DFT results

PBE run on antifluorite dimagnesium silicide (remark: without LO-TO splitting) finished: maximum zone-center phonon frequency (no LO-TO splitting) = 272 cm^-1 [measured: highest zone-centre phonon 266.9 cm⁻¹ (300 K, infrared-active TO mode)]
AM05 run on zircon-type ytterbium vanadate (remark: without LO-TO splitting) finished: maximum zone-center phonon frequency (no LO-TO splitting) = 888 cm^-1 [measured: highest zone-centre phonon 898 cm⁻¹ (Raman)]
PET-MAD, harmonic, on a structure that the potential relaxed and DFT didn't run on geikielite (magnesium titanium trioxide) (R-3, No. 148) (remark: without LO-TO splitting) finished: maximum zone-center phonon frequency (no LO-TO splitting) = 694 cm^-1 [measured: highest zone-centre phonon 714 cm⁻¹ (powder, 293 K, Raman spectroscopy)]
optB86b-vdW run on scheelite-type strontium molybdate(VI) (remark: without LO-TO splitting) finished: maximum zone-center phonon frequency (no LO-TO splitting) = 875 cm^-1 [measured: highest zone-centre phonon 886 cm⁻¹ (powder, FT-Raman)]
vdW-DF-cx run on bismuth tellurium iodide (BiTeI) (P3m1, No. 156) (remark: without LO-TO splitting) finished: maximum zone-center phonon frequency (no LO-TO splitting) = 151 cm^-1 [measured: highest zone-centre phonon 150 cm⁻¹ (trigonal layered ambient-pressure phase, single crystal, polarised Raman spectroscopy)]
r2SCANh run on cubic caesium silver bismuth bromide (remark: without LO-TO splitting) finished: maximum zone-center phonon frequency (no LO-TO splitting) = 177 cm^-1 [measured: highest zone-centre phonon 177.3 cm⁻¹ (single crystal, multi-wavelength Raman spectroscopy)]
r2SCAN+U, harmonic run on Li3NiCoMnO6 (C2, No. 5) (remark: without LO-TO splitting) finished: maximum zone-center phonon frequency (no LO-TO splitting) = 610 cm^-1
r2SCAN0 run on rock salt baria (Fm-3m, No. 225) (remark: without LO-TO splitting) finished: maximum zone-center phonon frequency (no LO-TO splitting) = 119 cm^-1 [measured: highest zone-centre phonon 146 cm⁻¹ (infrared TO mode)]